Simulation summary

monoclinic Y4AsP2Se [P2/m] | PBEsol | N(E) within ~0.2 eV of EF: 0.209 states/eV per atom
cubic W3Ta [Pm-3n] | OFR2 | volume per atom: 16.5 Å³ per atom
AlSiTe3 [C2/m], +0.5% biaxial strain in the (001) plane | GW (G0W0 from HSE06) | calculated energy gap: 1.94 eV
cubic W3In [Pm-3n] | PBEsol | N(E) within ~0.2 eV of EF: 0.434 states/eV per atom | Voigt–Reuss–Hill shear modulus: 114.4 GPa | Young's modulus (Voigt–Reuss–Hill average): 298.7 GPa | elastic stiffness constant C11: 490.3 GPa | elastic stiffness constant C12: 139.1 GPa | elastic stiffness constant C44: 85.25 GPa
SrAg2GaS4 [I-42m] | MACE-MPA-0 (machine-learned potential) (remark: without LO-TO splitting) | highest optical phonon frequency at Γ: 309 cm⁻¹
NbN [Pm-3m] | HSE06 | volume per atom: 12.5 Å³ per atom; vs observed: NbN (Fm-3m): volume 10.57 Å³/atom (diffraction)
tetragonal ZnHgSnGeP4 [I-4] | PBEsol | elastic stiffness constant C33: 108.4 GPa | elastic stiffness constant C44: 52.50 GPa | max. Γ phonon freq. (computed cell): 372.4 cm⁻¹ | excess enthalpy over a mechanical mixture of I-4 Hg2SnGeP4 and I-4 Zn2SnGeP4: -3.473 meV atom⁻¹ | Poisson's ratio from the Hill-averaged bulk and shear moduli: 0.272 | polycrystalline longitudinal sound velocity: 4.844 km/s
Na2Ta2SeS3 [P3m1] | PBEsol | hole effective mass (harmonic mean over directions): 0.641 m_e | Voigt–Reuss–Hill shear modulus: 52.36 GPa | Young's modulus (Voigt–Reuss–Hill average): 129.5 GPa | elastic stiffness constant C11: 175.2 GPa | elastic stiffness constant C12: 47.92 GPa
BaBeGeO4 [Cm] | r²SCAN+D3(BJ)-ATM | CBM effective mass: 0.47 m_e
Hf2CB [P4/nmm] | r2SCAN | ρ: 11.95 g/cm3 | mean nearest-neighbour distance: 2.301 Å | unit-cell edge length a: 3.348 Å | lattice constant c: 9.421 Å | mean distance between the boron site and the 6 closest atoms: 2.387 Å
Ca2MnO3 [P-3m1] | PET-OMat-S (machine-learned potential) | elastic stiffness constant C44: 61.29 GPa | Poisson's ratio from the Hill-averaged bulk and shear moduli: 0.266 | polycrystalline longitudinal sound velocity: 7.145 km/s | polycrystalline transverse sound velocity: 4.036 km/s | Debye temperature (elastic): 566.1 K
tetragonal WV2 [I41/amd] | r2SCAN | unit-cell edge length a: 4.922 Å | lattice constant c: 6.963 Å | ρ: 11.25 g/cm3 | mean nearest-neighbour distance: 2.603 Å | average bond length from W to its 16 closest atoms: 2.918 Å